DFT results

At the r2SCAN level, bixbyite In2O3 in Ia-3 (+2.4% (001) biaxial strain) shows a computed smallest direct gap of 1.479 eV. In experiments on unstrained In2O3 (cubic bixbyite, Ia-3), the band gap is 2.7 eV (single crystal, photoemission).
At the TM level, Cd2Hg4Se3S3 in P1 (remark: doubtful: the gap is so narrow that the bands may be crossed or inverted) shows a computed smallest direct gap of 0.018 eV.
At the WC level, ordered In0.4Al0.6P in I-4m2 (at 1 gigapascals) shows a computed smallest direct gap of 1.313 eV.
According to HSE06, LaAlBr6 in Fm-3m has a computed smallest direct gap of 3.482 eV.